Calculated properties

1. calcium zirconate [R3c, rhombohedral]: DFT (r2SCAN) (remark: without LO-TO splitting) highest Γ-point phonon frequency 769 cm-1
2. yttrium metaborate [C2, monoclinic]: DFT-PBEsol (remark: without LO-TO splitting) highest Γ-point phonon frequency 1482 cm-1
3. Y2AsO4(N3) [P-1]: r2SCAN+rVV10 (remark: without LO-TO splitting) highest Γ-point phonon frequency 2225 cm-1
4. layered perovskite Ti$_{3}$Ag$_{2}$La$_{2}$O$_{10}$: DFT (r2SCAN) (remark: without LO-TO splitting) highest Γ-point phonon frequency 866 cm-1
5. NbK$_{2}$O$_{3}$F [I4mm, tetragonal]: r2SCAN+rVV10 (remark: without LO-TO splitting) highest Γ-point phonon frequency 793 cm-1
6. ZnCuCsS$_{2}$ [I$\bar{4}$m2, tetragonal]: r2SCAN+rVV10 (remark: without LO-TO splitting) highest Γ-point phonon frequency 295 cm-1
7. GaEr$_{3}$S$_{6}$ [Cmc2$_{1}$, orthorhombic]: DFT (r2SCAN) (remark: without LO-TO splitting) highest Γ-point phonon frequency 378 cm-1
8. CuBi$_{2}$CsS$_{4}$ [Cmc2$_{1}$, orthorhombic]: r2SCAN+rVV10 (remark: without LO-TO splitting) highest Γ-point phonon frequency 307 cm-1
9. CaSO4 [I222]: DFT (r2SCAN) (remark: without LO-TO splitting) highest Γ-point phonon frequency 1191 cm-1 [measured: CaSO4 (Cmcm): highest zone-centre phonon = 1160 cm⁻¹ (Raman)]
10. Nb$_{3}$Ba$_{2}$KO$_{10}$ [Cmcm, orthorhombic]: DFT (r2SCAN) (remark: without LO-TO splitting) highest Γ-point phonon frequency 951 cm-1
11. In$_{2}$MgPb$_{4}$O$_{8}$ [P$\bar{1}$, triclinic]: DFT (r2SCAN) (remark: without LO-TO splitting) highest Γ-point phonon frequency 572 cm-1
12. scandium chloride [P6$_{3}$/mcm, hexagonal]: DFT (r2SCAN) (remark: without LO-TO splitting) highest Γ-point phonon frequency 409 cm-1